First-principles data

Within MACE-MPA-0 (machine-learned potential), HfTaAu [P4/nmm] is found to have a bulk modulus of 170 GPa.

Within r2SCAN+rVV10, ScAgZrS<sub>4</sub> [Imma] is found to have a calculated band gap of 0.79 eV.

Within PET-OMAD-S (machine-learned potential), YZrF<sub>6</sub> [Fm-3m] ([110] axis strained by +1.5%, remaining dimensions unchanged) is found to have a lowest optical phonon at the zone centre (negative if imaginary) of 50.15 cm⁻¹.

LaCo<sub>2</sub>Si<sub>2</sub> [Fmmm] was studied in DFT (PBEsol) (remark: doubtful: it relaxed to a cell whose proportions differ from the given one's by over 8%), where its volume equals 15.6 Å³ per atom. Experiment gives LaCo2Si2 (I4/mmm) a volume of 16.27 Å³/atom (diffraction).

Within HSE12s, Sn<sub>3</sub>CGe<sub>2</sub> [I-4m2] (remark: without LO-TO splitting) is found to have a highest zone-center phonon of 472 cm⁻¹.

Within MACE-MPA-0 (machine-learned potential), AgCNS [Pnnm] is found to have a volume of 21.7 Å³ per atom. In the lab, it shows a volume of 20.16 Å³/atom (diffraction).

ZrAg<sub>3</sub> [P6<sub>3</sub>/mmc] was studied in r2SCAN-L, where its volume equals 18.9 Å³ per atom.

Within BLYP, B3N2P [Imm2] is found to have a shear modulus (Hill average) of 234.2 GPa, a Young's modulus (Hill average) of 527.3 GPa, a Poisson's ratio (Hill average) of 0.126, a Vickers hardness (empirical estimate) of 35.37 GPa and a longitudinal speed of sound in a polycrystal of 13.25 km/s.

NbAl [P6<sub>3</sub>/mmc] was studied in HSE06 hybrid DFT, where its calculated band gap equals 0.00 eV.

LiCu<sub>3</sub> [Pm-3m] (shear strain of +3.6% between the [110] and [001] directions) was studied in WC (remark: doubtful), where its density of states within about 0.2 eV of the Fermi level equals 0.342 states/eV per atom and its mean Fermi velocity equals 7.281 10⁵ m/s.

Within r2SCAN+D3(BJ), ZnSe (zinc selenide) is found to have a static dielectric constant of 9.3. Experiment gives ZnSe (F-43m) a static permittivity of 9.2 (zincblende).

PdAuIn<sub>2</sub> [Fm-3m] was studied in r2SCAN meta-GGA (remark: without LO-TO splitting), where its highest zone-center phonon equals 125 cm⁻¹.

CsBaAs [P4/nmm] was studied in r2SCAN meta-GGA, where its calculated smallest direct gap equals 1.100 eV.

Within r2SCAN meta-GGA, Ga3AlPSb3 [Cm] (-1% biaxial strain in the (010) plane) is found to have a lowest optical phonon at the zone centre (negative if imaginary) of 50.78 cm⁻¹.

Within PBE0@PBE, KLiS [P4/nmm] is found to have a calculated band gap of 4.98 eV.

TaNi<sub>5</sub> [F-43m] (+2.4% uniaxial strain parallel to [111]) was studied in HSE06 hybrid DFT, where its density of states within about 0.2 eV of the Fermi level equals 0.451 states/eV per atom, its energy relative to the unstrained cell equals 4.612 meV/atom and its uniaxial stress, positive in tension equals 6.132 GPa.

Hf<sub>2</sub>TiMnAl<sub>3</sub> [P6mm] (-1% uniaxial strain parallel to [11-20]) was studied in DFT (PBEsol), where its density of states within about 0.2 eV of the Fermi level equals 0.747 states/eV per atom, its spin polarisation near the Fermi level equals 30.67 %, its largest spin moment on one atom equals 1.575 μB, its energy relative to the unstrained cell equals 0.979 meV/atom and its uniaxial stress, positive in tension equals -1.935 GPa.

Within HSE06+D3, beta-indium monoselenide (+2% uniaxial strain parallel to [1-100]) is found to have a calculated smallest direct gap of 1.113 eV, an energy relative to the unstrained cell of 2.166 meV/atom and a uniaxial stress, positive in tension of 1.169 GPa. Experiment gives unstrained InSe (P63/mmc) a band gap of 1.34 eV (12 K, photoluminescence).

RhPtGe [F-43m] was studied in DFT (PBEsol), where its elastic constant C44 equals 52.87 GPa, its Poisson's ratio (Hill average) equals 0.353, its longitudinal speed of sound in a polycrystal equals 4.804 km/s, its transverse speed of sound in a polycrystal equals 2.290 km/s and its elastic Debye temperature equals 306.4 K.

Within DFT (PBEsol), InYTe2 [R3m] (on the lattice of InBiTe2) is found to have a density of states within about 0.2 eV of the Fermi level of 0.068 states/eV per atom.

Within r2SCAN+D3(BJ), BiSbSTe2 [P2/m] is found to have a calculated band gap of 0.42 eV.

In<sub>2</sub>Ga<sub>3</sub>As<sub>2</sub>Sb<sub>3</sub> [R3m] was studied in DFT (PBEsol) (remark: without LO-TO splitting), where its highest zone-center phonon equals 245 cm⁻¹.

IrPt<sub>2</sub> [Immm] was studied in DFT (PBEsol), where its volume equals 14.7 Å³ per atom.

ScRhCu4 [F-43m] was studied in SOGGA, where its density of states within about 0.2 eV of the Fermi level equals 0.689 states/eV per atom.

Within r2SCAN meta-GGA, CsBeBr<sub>3</sub> [C2/m] is found to have a volume of 33.7 Å³ per atom.

Within DFT (PBEsol), CdLaYAl [F-43m] (remark: without LO-TO splitting) is found to have a highest zone-center phonon of 201 cm⁻¹.

Within r2SCAN+rVV10, YTeI [Pmmn] (remark: doubtful) is found to have an electron effective mass of 0.75 electron masses.

Within DFT (PBEsol), TiPdAu [I4mm] is found to have a bulk modulus of 186 GPa.

GaAlN<sub>2</sub> [R-3m] (at a pressure of 12 GPa) was studied in r2SCAN meta-GGA, where its lattice constant a equals 2.881 Å, its lattice constant c equals 14.12 Å, its density equals 6.120 g/cm³, its mean distance to the nearest neighbour equals 2.023 Å, its shortest distance from Al to its first shell of neighbours equals 2.008 Å and its longest distance from Al to its first shell of neighbours equals 2.008 Å.

In5GaSe3S3 [P3m1] (+0.75% biaxial strain in the (0001) plane) was studied in B1WC, where its calculated band gap equals 1.24 eV.

HfRhNiCu [Pmmm] (-1.6% biaxial strain in the (001) plane) was studied in DFT (PBEsol), where its volume equals 13.4 Å³ per atom.

Within OFR2, Hf<sub>4</sub>AuC<sub>2</sub>P [P-6m2] is found to have a formation energy of -1.03 eV per atom.